PBE run on silver copper chloride (AgCuCl₂) in P3m1, trigonal finished: computed smallest valence-to-conduction band gap at the same k-point = 0.322 eV
PBE+D3(BJ) run on zirconium niobium molybdenum sulfide (ZrNbMo₂S₈) in P3m1, trigonal, Sb substituting for Mo (site 2 of 2), 1 of 6 replaced finished: N(E) within ~0.4 eV of EF = 0.369 states/eV per atom
LDA run on elemental manganese (Mn) in P4₁32, cubic, (001) face, t_film = 7.4 Å (remark: doubtful) finished: E_surf = 3.8 J/m2
r²SCAN run on ThRu2B2 in Fddd, neutral Th vacancy, 30-atom cell, from the pure elements finished: formation enthalpy = 4.3 eV
MACE-MPA-0 (machine-learned potential) run on Cs2BrCl in R-3m, (11-20) surface, 10.0 Å film finished: E_surf = 0.2 J/m2
PBE run on (100)-oriented β-AgMgSb surface, t_film = 4.5 Å finished: average nearest-neighbor distance ⟨dNN⟩ = 2.853 angstrom, slab thickness between the outermost nuclei = 2.868 angstrom, minimum distance between any two atoms = 2.813 angstrom
PBEsol run on (100)-oriented KAgSb₂S₄ surface in C2, monoclinic, t_film = 17.1 Å finished: E_surf = 0.0 J/m2
optB88-vdW run on (100)-oriented intermetallic WAl₂ surface in Cmmm, orthorhombic, t_film = 3.7 Å finished: work function = 4.3 eV
PBE run on (111)-oriented fluorite-type strontium dichloride surface, t_film = 4.0 Å finished: ionization potential = 7.2 eV
PBE run on (100)-oriented intermetallic Fe₂CoNi surface in I4̄m2, tetragonal, t_film = 7.0 Å finished: net magnetization = 2.0 Bohr magnetons per atom
PBEsol+D3(BJ) run on (100)-oriented In₂S₂Se surface in C2, monoclinic, t_film = 19.8 Å finished: computed smallest valence-to-conduction band gap at the same k-point = 0.410 eV
HSE03 run on (100)-oriented Hg₂MgS₂Se surface in I4̄m2, tetragonal, t_film = 8.4 Å finished: ionization potential = 6.1 eV
PBE run on InAlO3 in R32 finished: εs = 14
PET-OMat-S (machine-learned potential) run on Na₂Ti₂Sb₂O in I4/mmm, tetragonal, neutral Na antisite on the Ti site, 35-atom supercell, referenced to the pure elements finished: formation enthalpy = 1.1 eV
PBEsol run on Li3AsO4 in Pmn21, N substituting for O (site 3 of 3), 1 in 16 finished: substitution energy E_sub = 5.3 eV
r²SCAN run on Al5P2As3 in R3m, neutral P vacancy (site 1 of 2), 40-atom cell (remark: doubtful: the moment doesn't fit the electron count, so bands are partly filled on this k-mesh) finished: net spin magnetisation per cell = 0.778 μ_B, largest local spin magnetic moment μ_spin = 0.054 μ_B
PBEsol run on (100)-oriented rutile vanadium(IV) oxide surface in P4₂/mnm, tetragonal, t_film = 11.3 Å finished: work function = 5.7 eV; vs lab value: VO2 (P21/c): work function 4.81 eV
PET-OMat-S (machine-learned potential) run on AuGaS2 in R3m (remark: doubtful: it includes the strain energy of another functional's geometry) finished: formation enthalpy = -0.3 eV atom⁻¹
PBEsol run on scandium indium aluminum oxide (ScInAl₂O₆) in R3, rhombohedral finished: arithmetic mean of the Voigt and Reuss shear moduli = 101.5 GPa, Hill-averaged Young's modulus = 257.6 GPa, maximum phonon frequency at Γ (simulation cell) = 686.3 cm-1, energy of mixing ΔE_mix (reference states: ScAlO₃ and InAlO₃, both in space group R3c) = 4.604 meV/atom, Poisson's ratio from the Hill-averaged bulk and shear moduli = 0.269, longitudinal sound velocity vl (polycrystalline) = 7.895 km/s
PBEsol run on sodium silver chloride (NaAgCl₂) in P4/mmm, tetragonal finished: reciprocal of the direction-averaged inverse hole effective mass = 0.651 m_e
PBEsol run on rutile hafnium(IV) oxide in P4₂/mnm, tetragonal finished: formation enthalpy = -3.6 eV atom⁻¹; vs lab value: HfO2 (monoclinic, P21/c): formation enthalpy -1113 kJ/mol, or -3.845 eV/atom (298 K)
revPBE+D3(BJ) run on orthorhombic tridymite (silicon(IV) oxide) in C222₁, orthorhombic, (110) face, t_film = 4.4 Å finished: computed smallest valence-to-conduction band gap at the same k-point = 5.625 eV; vs lab value: bulk SiO2 (P42/mnm): optical gap 8.75 eV (single crystal, 290 K, optical absorption threshold)
PBEsol run on titanium(II) oxide (TiO) in P6̄m2, hexagonal, (112̄0) face, t_film = 4.2 Å finished: E_surf = 2.4 J/m2
revTPSS run on (110)-oriented B2 caesium chloride surface, t_film = 11.5 Å (remark: doubtful: it includes the strain energy of another functional's geometry) finished: E_surf = 0.1 J/m2